First-principles data

According to WC, CN3RuW3 (space group No. 187) (constrained to the NbW3CN3 lattice) has a density of states within about 0.2 eV of the Fermi level of 0.613 states/eV per atom.
According to MS-B86bl, As2CrCu3 (space group No. 115) has a density of states within about 0.2 eV of the Fermi level of 0.440 states/eV per atom, a spin polarisation near the Fermi level of 52.78 % and a largest spin moment on one atom of 2.355 μB.
At the DFT-LDA level, scheelite-type yttrium orthovanadate shows a volume of 11.2 Å³ per atom. In the lab, YVO4 (I41/amd) shows a volume of 13.28 Å³/atom (diffraction).
According to r²SCAN+rVV10, FeCoNiZnN (space group Pmmm) has a volume of 10.5 Å³ per atom.